First-principles data

When monoclinic HfTa$_{2}$MoW$_{2}$C$_{6}$ in Pm is calculated with DFT (PBEsol), the mean bond length at the Mo site for 6-fold coordination is 2.191 Å and the mean bond length at the W site for 6-fold coordination is 2.202 Å. We ran DFT (PBE) on the neutral v$_{Se}$ defect in hexagonal MoSSe in P$\bar{6}$m2 (24-atom cell, from the pure elements) (remark: doubtful: it includes the strain energy of another functional's geometry) and found that its formation enthalpy is 2.25 eV. We ran r2SCAN meta-GGA on the Sn$_{As}$ defect in monoclinic Al$_{6}$AsP$_{2}$Sb$_{3}$ in Cm (1 in 4) (remark: doubtful: it includes the strain energy of another functional's geometry) and found that its ΔE$_{sub}$ is 1.90 eV. We ran DFT (PBE) on monoclinic Al$_{2}$Ga$_{2}$CO$_{4}$ in Cc (remark: doubtful: it includes the strain energy of another functional's geometry) and found that its formation energy from the elements is -1.80 eV atom⁻¹. When monoclinic In$_{4}$N$_{3}$As in Cm is calculated with LAK, the density of electronic states g(E) within roughly 0.4 eV on either side of the Fermi level is 0.073 states/eV per atom. We ran DFT-LDA on the (110) C1b MnPtSb surface (6.6 Å film) and found that its net spin moment is 1.33 Bohr magnetons per atom. We ran DFT (PBEsol) on the (111) surface of AuCu3-type ScIn3 in Pm-3m (12.9 Å film) and found that its work function φ is 4.12 eV. We ran MACE-MPA-0 (machine-learned potential) on the (110) tetragonal ZnSnSb$_{2}$ surface in I$\bar{4}$2d (6.7 Å film) and found that its surface energy is 0.38 J m⁻². We ran PW91 on the (100) orthorhombic Co$_{2}$NiSi$_{6}$ surface in Immm (7.6 Å film) (remark: doubtful: it includes the strain energy of another functional's geometry) and found that its surface energy is 1.53 J m⁻². We ran revPBE+D3(BJ) on the neutral Sb$_{Al}$ defect in orthorhombic InBAl$_{2}$Sb$_{4}$ in Pmm2 (32-atom cell, from the pure elements) (remark: doubtful: it includes the strain energy of another functional's geometry) and found that its formation enthalpy is 1.74 eV. We ran DFT-LDA on the (110) surface of TiW6 in C2/m (4.3 Å film) and found that its density of electronic states g(E) within roughly 0.2 eV on either side of the Fermi level is 1.058 states/eV per atom. Measurements on C (Fd-3m) find a band gap of 5.47 eV (diamond). When diamond (C) is calculated with AM05, the calculated widest band gap in the vicinity of the Fermi level is 4.009 eV and the calculated highest occupied to lowest unoccupied eigenvalue gap is 4.009 eV. When Pd2TeS3 in P21 is calculated with HSEsol, the calculated band-gap energy is 0.00 eV. When a sheet of VSnS$_{4}$ is calculated with DFT (PBEsol), the work function φ is 5.95 eV. We ran HSE06@PBE on the (11$\bar{2}$0) trigonal Cd$_{2}$SeTe surface in P3m1 (6.7 Å film) and found that its calculated band-gap energy is 2.43 eV. When fluorite-type CoSi$_{2}$ is calculated with r2SCAN meta-GGA, the density of electronic states g(E) within roughly 0.4 eV on either side of the Fermi level is 0.329 states/eV per atom. When the (100) tetragonal ThRu$_{2}$Ge$_{2}$ surface in I4/mmm (4.2 Å film) is calculated with DFT (PBEsol), the work function φ is 4.46 eV. When WPN in P3m1 is calculated with DFT (PBE), the Debye temperature from elastic constants is 541.7 K. When the (11$\bar{2}$0) trigonal Al$_{3}$PAs$_{2}$ surface in P3m1 (8.0 Å film) is calculated with optB88-vdW (remark: doubtful: it includes the strain energy of another functional's geometry), the surface energy is 0.94 J m⁻². We ran DFT (PBE) on monoclinic WTi$_{3}$Si$_{3}$Ge in Pm and found that its formation energy from the elements is -0.36 eV atom⁻¹. Experiment gives Sn3N4 (Fd-3m) an ionisation energy of 5.9 eV (film). When the (0001) β-Sn$_{3}$N$_{4}$ surface (6.9 Å film) is calculated with DFT (PBE), the E$_{vac}$ − E$_{VBM}$ is 5.19 eV. When tetragonal Ga$_{4}$NAs$_{3}$ in I$\bar{4}$2m is calculated with DFT (PBE), the cell volume per atom is 20.1 Å³ per atom. When the (11-20) surface of Sr2NF in R-3m (5.7 Å film) is calculated with DFT (PBE), the surface energy is 1.00 J m⁻². When the Pb$_{Pt}$ defect in fluorite-type PtGa$_{2}$ (1 in 8) is calculated with r2SCAN meta-GGA, the density of electronic states g(E) within roughly 0.4 eV on either side of the Fermi level is 0.351 states/eV per atom.